DFT results

- fluorite cadmium difluoride (Fm-3m, cubic): r2SCAN heat of formation -2.49 eV atom⁻¹; vs expt.: formation enthalpy -700.4 kJ/mol (C1 (fluorite), 298.15 K)
- MoTiZr (I4mm, tetragonal): MACE-MPA-0 (machine-learned potential) lowest optical phonon frequency at Γ (imaginary shown as negative) 119.3 cm^-1
- SOD-zinc monoxide: r2SCAN (remark: without LO-TO splitting) highest-frequency Γ mode without LO–TO splitting 664 cm^-1; vs expt.: ZnO (P63mc): highest zone-centre phonon 551.7 cm⁻¹ (single crystal, 10 K, inelastic neutron scattering)
- RbNa2AgO2 (Pnnm): PBEsol lowest optical phonon frequency at Γ (imaginary shown as negative) 42.92 cm^-1, one-third of the trace of the high-frequency dielectric tensor 3.706, zero-frequency electronic refractive index (directional average) 1.925
- Cs4I2O (I4/mmm, tetragonal): r2SCAN (remark: without LO-TO splitting) highest-frequency Γ mode without LO–TO splitting 209 cm^-1
- Cu2Eu3Mg2P4 (P-3m1, trigonal): HSE06 (remark: without LO-TO splitting) highest-frequency Γ mode without LO–TO splitting 340 cm^-1
- GeInSb (R-3m, rhombohedral): SG4 D(E) averaged from about 0.2 eV below to about 0.2 eV above EF 0.194 states/eV per atom
- Ge2LaRu2Si4Y (Amm2, orthorhombic): SevenNet-l3i5 (machine-learned potential) (remark: without LO-TO splitting) highest-frequency Γ mode without LO–TO splitting 431 cm^-1
- ordered RbLiMg0.5Zn0.5Se2 (C222, orthorhombic): PBEsol static dielectric constant 9.9
- ordered In0.5Ga0.5Al2N2P (Cm, monoclinic): MS2 (remark: doubtful: it includes the strain energy of another functional's geometry) ΔE_mix vs. P3m1 InAl2N2P and P3m1 GaAl2N2P -2.182 meV atom⁻¹
- AgMgRbTe2 (I-4m2, tetragonal), +1% uniaxial strain parallel to [001]: LDA strain energy Es 0.303 meV atom⁻¹, uniaxial stress (tension positive) 0.357 GPa
- CdMgSe6Zn4 (Pmm2, orthorhombic): PBEsol S-wave velocity of the polycrystalline material 2.119 km/s, elastic Debye temperature θD 245.8 K